DFT results

[HSE06] Cl4MgPd (P-1, triclinic): theoretical minimum direct band gap = 2.16 eV
[r2SCAN] C15 ZrCo2 (Fd-3m): max. atomic moment = 1.39 Bohr magnetons, saturation magnetization = 0.56 T, abs((N_↑ − N_↓)/(N_↑ + N_↓)) at EF = 33 %, lowest energy among non-FM spin configurations, referenced to FM = 47 meV per magnetic atom
[r2SCAN] Zr2Be2I (P-6m2), face: (0 0 1): weighted surface energy of the Wulff shape = 0.87 J/m^2, largest {hkl} Wulff area fraction = 55 %, degree of flatness of the equilibrium particle shape = 2.84, elongation of the Wulff shape = 1, Wulff crystal sphericity = 0.78, energy of formation for a particle 5 nanometres in size = -0.248 eV per atom
[r2SCAN] A-type yttrium oxide (P-3m1, trigonal): D_calc = 5.54 g/cm^3, decomposition energy (negative if stable) = 55 meV per atom, atomisation energy per atom = 7.17 eV per atom; vs experiment: Y2O3 (Ia-3): cohesive energy 7.257 eV per atom (heats of formation); Y2O3 (cubic, Ia-3): density 5.03 g/cm³ (X-ray density)
[PBEsol] full-Heusler CrGeRu2: max. atomic moment = 2.08 Bohr magnetons, saturation magnetization = 0.00 T, abs((N_↑ − N_↓)/(N_↑ + N_↓)) at EF = 0.0 %, lowest energy among non-FM spin configurations, referenced to FM = -62 meV per magnetic atom; vs experiment: ordered moment 1.45 μB (Heusler, for Cr, powder neutron diffraction)
[DD-RSH-CAM with spin-orbit coupling] lithium tetrachlorozincate (Li2ZnCl4) (I-42m, tetragonal): theoretical energy by which the lowest direct gap exceeds the band gap with the DD-RSH-CAM functional = 0.00 eV
[BEEF-vdW] Mg2Zr3 (P-3m1, trigonal): net magnetization = 0.0 μB per atom
[r2SCAN] thulium(III) sulfide (Tm2S3) (Pnma, orthorhombic): D_calc = 7.01 g/cm^3, decomposition energy (negative if stable) = 30 meV per atom; vs experiment: density 6.83 g/cm³ (III, Sb2S3 type, single crystal, directly measured density)
[r2SCAN, of the electrons alone, at long wavelengths] M'-type lutetium tantalate: refractive index (RI) = 2.099, Δn = 0.082
[r2SCAN] BAs:Be (N_Be = 10^19.34 cm⁻³, T_growth = 900 °C, anion share = 1): decimal logarithm of the hole number density per cubic centimetre = 19.34, acceptor ionization energy EA = 0.0464 eV, log10 of the solubility limit in cm⁻³ = 19.52, dopant supersaturation = -0.0882 eV
[r2SCAN] HfPSe (P4/nmm, tetragonal), (100) face, alternate slab termination: WF = 4.6 eV
[a hybrid's calculation of manganese's light (HSE06 ΔSCF on r2SCAN+U's structure, scaled to measurement)] Al2Ca3O12Si3 (Ia-3d, cubic), ion: Mn2+: emission energy Eem of Mn²⁺ = 2.13 eV